Formula, Space group, Case, Functional, Remark, Theoretical lowest direct band-gap energy E_dir [eV], lab value
rhombohedral CaGe2As2, R-3m, "two-dimensional structure, 3-layer slab", rVV10, doubtful: the gap is so narrow that the bands may be crossed or inverted, 0.065, -
SrUO4, R-3m, "(11-20) surface, 3.9 Å film", MVS, -, 2.490, -
rhombohedral MgHg2Zn2Te5, R3m, -, DFT-PBEsol, -, 0.239, -
geikielite (MgTiO3), R-3, "(10-11) surface, 16.7 Å film", r2SCAN+D3(BJ), -, 3.832, "bulk MgTiO3 (geikielite, R-3): band gap 3.7 eV"
hexagonal ZnMoN2 (11-20) surface, P63mc, slab thickness = 7.2 Å, SG4, doubtful: the gap is so narrow that the bands may be crossed or inverted, 0.119, -
BeHgS2, Pmn21, "(100) surface, 5.5 Å film", DFT-HSE06, -, 3.103, -
tetragonal Cs2NiH4 (100) surface, I4/mmm, slab thickness = 9.1 Å, DFT-HSE06, -, 2.665, -
AgAuAl2O4, P-6m2, "(11-20) surface, 7.2 Å film", DFT-r2SCAN, -, 0.823, -
Cd4ZnS4Te, I-4m2, -, BEEF-vdW, -, 0.593, -
Rb2Te5, C2/m, "(001) surface, 5.1 Å film", DFT-HSE06, -, 1.345, -
monoclinic Cs2SrZn2S4 (010) surface, C2/m, slab thickness = 8.1 Å, DFT-HSE06, -, 2.564, -
HgZnTe2, Pna21, "(100) surface, 7.7 Å film", HSEsol, -, 1.798, -
orthorhombic MgHg2Te3 (100) surface, Cmc21, slab thickness = 20.6 Å, DFT-PBEsol, -, 0.802, -
MgBeZn2Te4, P3m1, "(11-20) surface, 8.5 Å film", DFT-HSE06, -, 3.191, -
orthorhombic ordered Mg0.5Cd0.5Te (100) surface, Pmn21, slab thickness = 11.4 Å, DFT-r2SCAN, -, 2.516, -
monoclinic SbSeCl, C2/m, "two-dimensional structure, 2-layer slab", rVV10, -, 1.020, -
m-zirconium oxide (110) surface, -, slab thickness = 3.6 Å, r2SCAN+D3(BJ)-ATM, -, 4.258, "bulk ZrO2 (monoclinic, P21/c): smallest direct gap 5.3 eV (electron energy loss spectroscopy)"
monoclinic Tl5InS4, C2/m, "two-dimensional structure, 1 ML", DFT-HSE06, -, 1.872, -
monoclinic InAlPAs, Cm, -, DFT-r2SCAN, -, 1.577, -
tetragonal Ga3NP2 (100) surface, I-4m2, slab thickness = 5.5 Å, HSEsol, -, 1.198, -
orthorhombic ordered In0.6Al0.4Sb, Imm2, -, DFT-PBEsol, -, 0.319, -
rhombohedral ordered Cd0.4Zn0.6Se, R3m, -, DFT-HSE06, -, 1.734, -
monoclinic InTaO4 (indium orthotantalate), C2/m, "(001) surface plane, slab thickness = 6.6 Å", DFT-HSE06, -, 4.016, -
trigonal CdI2 (cadmium(II) iodide), P-3m1, -, DFT (LDA), -, 2.222, "CdI2 (P63mc): smallest direct gap 3.8 eV (at an unstated temperature, by optical reflectivity, on a single crystal)"